Computed values

Pt2 Ru1 (space group P63/mmc, no. 194) / r2SCAN+rVV10 / shear modulus: 106 GPa / Young's modulus: 285 GPa
Ga1 Re1 Si1 (space group Fdd2, no. 43) / r2SCAN+rVV10 / bulk modulus: 230 GPa
Al8 Cr1 O48 W11 (space group P2, no. 3) / DFT-r2SCAN / density: 4.89 g/cm³ / energy above competing phases: 8 meV/atom / cohesive energy: 6.33 eV/atom
Au1 N1 Ta1 Ti1 (space group P63mc, no. 186) / DFT-r2SCAN / computed band gap: 0.00 eV
(H3O)UO2(HSeO3)(SeO4) (space group P21/c) / DFT-HSE06 / computed least direct gap: 4.50 eV / computed band gap with spin-orbit coupling: 4.22 eV
Cd1 Li1 Te3 Zn1(10-10) surface (space group P-3m1, no. 164) / r2SCAN+rVV10 / surface energy: 0.26 J/m²
O6 Tc1 Ti2 (space group P42/mnm, no. 136) / r2SCAN+U / bulk modulus: 240 GPa
weberite-type Y3TaO7 (space group C2221, no. 20) / DFT-HSE06 / scattering efficiency of the strongest Raman line above 50 cm⁻¹ in HSE06: 67.1 10⁻⁹ per cm and steradian / scattering efficiency of all the Raman lines above 50 cm⁻¹, longitudinal ones aside, in HSE06: 399.9 10⁻⁹ per cm and steradian / share of the strongest Raman line in the spectrum's area, in HSE06: 17 % / highest vibration at Γ, without the longitudinal shift, in HSE06: 907 cm⁻¹
O6 Te1 Zn3 (space group R-3, no. 148) / DFT-r2SCAN / computed band gap: 2.12 eV
Cr1 O24 Sr7 Ta4 V4 (space group P222, no. 16) / r2SCAN+U / formation energy: -3.13 eV per atom
Cd30SnSe16S16 (space group Cm), (111) surface / r2SCAN+rVV10 / surface energy: 0.54 J/m²
Ge2 Re1 (space group C2/m, no. 12) / DFT-r2SCAN / shear modulus: 104 GPa / Young's modulus: 259 GPa
Al2 Ge5 O13 (space group C2/c, no. 15), gap: G0W0 / the Bethe-Salpeter equation (on r2SCAN's bands, from G0W0's gap) / computed photon energy of the first bright exciton (counted from G0W0's gap): 5.43 eV
CuAlCl4 (space group P-42c) / DFT-HSE06 / computed least direct gap: 4.70 eV [observed: optical gap 4.3 eV (powder, diffuse reflectance edge)]
La4YON4 (space group I4/m), (001) surface / r2SCAN+rVV10 / surface energy: 0.88 J/m²
La1 Mg1 Na1 O6 Te1(11-2) surface (space group Pc, no. 7) / DFT-r2SCAN / surface energy: 1.35 J/m²